First-principles data

formula & space group & case & method & remark & result & expt. \\
\hline
CdSnPbTe$_3$ & Imm2 & - & HSE06 & doubtful: it includes the strain energy of another functional's geometry & ΔH$_f$ -0.36 eV per atom & - \\
ordered Sn$_{0.5}$Ge$_{0.5}$InP$_2$ & Fmm2 & (001) in-plane biaxial strain of +3%, no out-of-plane cell relaxation & mBEEF & - & DOS near E$_F$ (about ±0.2 eV) 0.102 states/eV per atom & - \\
Zn$_5$Au & P2$_1$/m & - & PBEsol & - & volume 14.6 A^3/atom & - \\
CoPd2 & Immm & +2.25% biaxial strain in the (001) plane, other dimensions held & PBEsol & - & calculated band gap E$_g$ 0.00 eV & - \\
LiNbO3-type PbZnO$_3$ & - & - & MACE-MPA-0 (machine-learned potential) & - & volume 12.7 A^3/atom & - \\
V$_2$BiInO$_8$ & I$\bar{4}$ & - & HSE06 & - & unit-cell parameter a 5.002 Å; cell length c 11.32 Å; crystal density 6.494 g/cm3; average nearest-neighbor distance 1.819 Å & - \\
WSe$_2$ (tungsten diselenide) & P$\bar{6}$m2 & +3.6% shear, axes [11$\bar{2}$0] and [1$\bar{1}$00] & r²SCAN+rVV10 & - & hole effective mass (harmonic mean over directions) 0.917 m₀; elastic strain energy 6.684 meV atom⁻¹; τ 2.778 GPa & WSe2 (single layer, P63/mmc): hole mass = 0.54 m_e (monolayer, film, ARPES) \\
AlFe$_2$Ge & Fmm2 & ↑↓↑↓ spin stacking of (001) planes & BEEF-vdW & doubtful & total magnetic moment per atom 0.04 μB/atom & - \\
ordered AlP$_{0.2}$Sb$_{0.8}$ & I$\bar{4}$ & under 4.5 GPa pressure & HSE06 & - & calculated band gap E$_g$ 1.66 eV & - \\
FeCs$_2$F$_5$ & P4/mmm & - & r2SCAN & - & volume 21.8 A^3/atom & - \\
HfTi2S4Se2 & P-3m1 & on the lattice of HfZr2S4Se2 & r²SCAN+D3(BJ) & - & strong-absorption edge at α = 10 × 10⁴ cm⁻¹ 1.337 eV; reflectance at 589 nm 35.68 %; index of refraction at 589 nm 3.180; imaginary refractive index (589 nm) 1.517; index of refraction at 193 nm 1.734; imaginary refractive index (193 nm) 1.519 & - \\
OsV$_2$ & P$\bar{3}$m1 & - & HSE06 & doubtful: it includes the strain energy of another functional's geometry & ΔH$_f$ -0.45 eV per atom & - \\
Al$_4$Ca$_4$P$_4$CN$_3$ & I4mm & - & SevenNet-l3i5 (machine-learned potential) & without LO-TO splitting & highest phonon wavenumber at q = 0 (without LO–TO splitting) 820 cm^-1 & - \\
PdBr$_2$ (palladium bromide) & Pa$\bar{3}$ & - & PBEsol & - & ν (Hill average) 0.423; aggregate compressional wave velocity V$_P$ 3.690 km/s; shear sound speed (polycrystalline) 1.345 km/s; θ$_D$ from the mean sound velocity 163.1 K & - \\
MgHf$_4$C$_2$As & P$\bar{6}$m2 & - & PBEsol & - & volume 16.8 A^3/atom & - \\
ordered Mg$_{0.5}$Cd$_{0.5}$SiAs$_2$ & I$\bar{4}$ & - & r2SCAN & - & θ$_D$ from the mean sound velocity 323.0 K & - \\
Ni$_2$NpGe$_2$ & P4/mmm & +0.5% axial strain in the [001] direction & r2SCAN & - & total magnetic moment per atom 0.01 μB/atom & - \\
Mn$_2$N (dimanganese nitride) & P$\bar{3}$1m & uud state & PBEsol & - & unit-cell parameter a 4.671 Å; cell length c 4.403 Å; crystal density 7.420 g/cm3; average nearest-neighbor distance 1.898 Å & Mn2N (phase not stated): density = 6.51 g/cm³ (X-ray) \\
Ru3PtNiAl5 & P4mm & +3% shear strain between [001] and [100] & HSEsol+SOC & - & DOS near E$_F$ (about ±0.2 eV) 0.231 states/eV per atom & - \\
Fe$_2$HfO & Cmmm & FM configuration & HSE06 & - & calculated band gap E$_g$ 0.00 eV & - \\
RhC$_6$N$_6$H$_3$ & P$\bar{3}$1m & - & Hartree-Fock & - & calculated band gap E$_g$ 15.66 eV & - \\
CsCl-type RuV & - & -1.2% axial strain in the [111] direction & r2SCAN & - & DOS near E$_F$ (about ±0.2 eV) 1.548 states/eV per atom; mean Fermi speed 3.200 10⁵ m/s; elastic strain energy 1.709 meV atom⁻¹; uniaxial stress (tension positive) -3.530 GPa & - \\
Be$_4$CdZn$_2$STe$_6$ & Cm & - & PET-MAD-S 1.6 (machine-learned potential) & - & lowest ω$_{opt}$(Γ) (< 0 if imaginary) 37.01 cm^-1 & - \\
Al$_3$GaIn$_3$P$_7$ & R3m & - & r2SCAN & - & calculated minimum vertical band gap 1.507 eV & - \\